Within HSEsol, cubic boron arsenide (F-43m, No. 216) is found to have a zone-centre transverse optical phonon frequency of 726 cm^-1. When it is measured, the zone-centre TO phonon is 695 cm⁻¹ (zinc blende, Raman scattering).

Within OFR2, B2 CoAl (Pm-3m) is found to have a second-order elastic constant C33 of 337 GPa, a second-order elastic constant C44 of 159 GPa and a second-order elastic constant C66 of 159 GPa.

ZrPd (Cmcm) was studied in rVV10, where its a equals 3.380 Å, its lattice parameter b equals 10.477 Å and its c lattice constant equals 4.433 Å.

lanthanum oxytelluride (La2O2Te) (I4/mmm, No. 139) was studied in r2SCANh, where its V/N equals 22 A^3/atom. In the lab, La2O2Te (I4/mmm) shows a volume of 22.26 Å³/atom (diffraction).

Within HSE06+D3, Hf2Au (I4/mmm) is found to have a V/N of 20 A^3/atom. When Hf2Au (I4/mmm) is measured, the volume is 20.19 Å³/atom (diffraction).

natalyite (NaVSi2O6) was studied in HSE06+D3, where its theoretical band gap E_g equals 3.4 eV.

2H-tin disulfide (r2SCAN+rVV10 optimized structure) was studied in B3LYP (remark: it relaxed far from the starting structure), where its theoretical band gap E_g equals 2.7 eV. Experiment gives SnS2 (P-3m1) a band gap of 2.3 eV (hexagonal).

cesium nitrate-II was studied in LDA, where its ΔH_f equals -1.4 eV atom⁻¹. When it is measured, the formation enthalpy is -506.1 kJ/mol (298.15 K, National Bureau of Standards evaluation of thermochemical measurements).

Within revPBE, CuHg(SeO3)2 (P21/c, No. 14) (remark: it relaxed far from the starting structure) is found to have a local spin moment on Cu of 0.58 Bohr magnetons.

Within SCAN, tetragonal Mn2Sb (P4/nmm) is found to have a ΔH_f of -0.1 eV atom⁻¹. When it is measured, the formation enthalpy is -27 kJ/mol (give or take 0.015, at 298 K, by direct synthesis calorimetry).

BIBO (bismuth triborate) was studied in HSE06, where its G (polycrystalline average) equals 28.8 GPa, its isotropic modulus of elasticity E equals 73.0 GPa, its ν (polycrystalline) equals 0.268, its second-order elastic constant C11 equals 186 GPa, its second-order elastic constant C12 equals 70.2 GPa and its second-order elastic constant C13 equals 62.8 GPa.

β-brass (CuZn) (Pm-3m, No. 221) was studied in BLYP, where its V/N equals 14 A^3/atom. As measured, it has a volume of 12.77 Å³/atom (diffraction).

Within rev-vdW-DF2, tetraindium tritelluride (In4Te3) (Pnnm, No. 58) is found to have an a of 12.896 Å, a lattice parameter b of 15.715 Å and a c lattice constant of 4.501 Å. In the lab, it shows a = 12.756, b = 15.63, c = 4.441 Å (diffraction, on the paper's own axes).

nickel chromite (NiCr2O4) (Fd-3m, No. 227) was studied in optB88-vdW, where its local spin moment on Ni equals 1.25 Bohr magnetons and its local spin moment on Cr equals 2.29 Bohr magnetons. Measurements on NiCr2O4 (Fddd) find an ordered moment of 1.83 μB (for Ni, 2 K, neutron powder diffraction) and an ordered moment of 1.49 μB (for Cr, 2 K, neutron powder diffraction).

filled skutterudite PrFe4P12 was studied in HSE06 (remark: 4f moments left out), where its local spin moment on Fe equals 0.11 Bohr magnetons.

CuInTe2 (I-42d) was studied in optB86b-vdW, where its G (polycrystalline average) equals 18.7 GPa, its isotropic modulus of elasticity E equals 49.5 GPa, its ν (polycrystalline) equals 0.321, its second-order elastic constant C11 equals 61.6 GPa, its second-order elastic constant C12 equals 39.2 GPa and its second-order elastic constant C13 equals 38.2 GPa. In experiments on it, the Young's modulus is 64 GPa (chalcopyrite, ultrasound) and the Poisson's ratio is 0.313.